Calculated properties

We ran r2SCAN on ErNiRh2B in P4/mmm and found that its bulk elastic modulus is 192 GPa.
When Li4NiAl4Si4 (lithium nickel aluminum silicide) in P-43m is calculated with r2SCAN, the absorption length at 30.4 nm (TDDFT) is 160.5 nm, the absorption length at 58.4 nm (TDDFT) is 76.8 nm, the TDDFT reflectance at 30.4 nm is 0.10 %, the TDDFT reflectance at 58.4 nm is 3.1 % and the α⁻¹(30.4 nm)/α⁻¹(58.4 nm) is 2.1.
We ran HSE06 on wurtz-stannite Ag2HgGeS4 in Pmn21 and found that its computed band gap E_g is 1.35 eV.
When La2C (lanthanum carbide) in R-3m (compare: elements) is calculated with PBEsol, the volume V from the PBE functional revised for solids (PBEsol) is 26.56 Å3/atom and the PBEsol formation energy is -0.120 eV per atom.
We ran r2SCAN+rVV10 on the (001) surface of Cu2HgSiTe4 in I-42m and found that its ionization energy is 4.78 eV.
We ran PBEsol on the (010) facet of ZrGe2 (zirconium germanide) in Cmcm and found that its surface energy γ is 1.46 J m-2.
When the (11-20) facet of Cs2I3O8(IO3) in P63 is calculated with r2SCAN, the ionization energy is 6.76 eV.
When Pd5SnP in P4/mmm is calculated with r2SCAN, the volume per atom is 15.6 Å3/atom.
When Zr3TiN4 in R-3m is calculated with r2SCAN, the volume per atom is 11.4 Å3/atom.
When SnO2 (tin oxide) in P3121 is calculated with HSE06, the computed band gap E_g is 3.75 eV. Experimentally, SnO2 (P42/mnm) has a band gap of 3.6 eV (300 K, optical).
We ran r2SCAN+rVV10 on Pb3CdSe4 (lead cadmium selenide) in Pm-3m and found that its formation energy is -0.62 eV per atom.
We ran r2SCAN on AgCuHgGeTe4 in I-4 and found that its volume per atom is 30.4 Å3/atom.
When BaGa2GeS6 in P1 is calculated with r2SCAN, the bulk elastic modulus is 35 GPa.
We ran r2SCAN+rVV10 on LiYbSb (lithium ytterbium antimonide) in Pnma and found that its net magnetization is 0.00 μ_B/atom.
When ordered BeSe0.75S0.25 in P-4m2 is calculated with a fit to the RPA's screening (on r2SCAN's bands), the screening parameter μ is 1.29 Å⁻¹.
We ran r2SCAN on the Ni-Ta-Al compound Ni2TaAl in Fm-3m and found that its second-largest principal plasma energy ħω_p as a fraction of the largest is 1, its solar absorption efficiency of a flat surface is 50 %, its T_vis (daylight, 10 nm thick film) is 26 %, its −Re(ε)/Im(ε) at a wavelength of 633 nm is 0.00, its reflectivity at 633 nm is 40 % and its 633 nm reflectivity contrast between light polarizations is 0 points.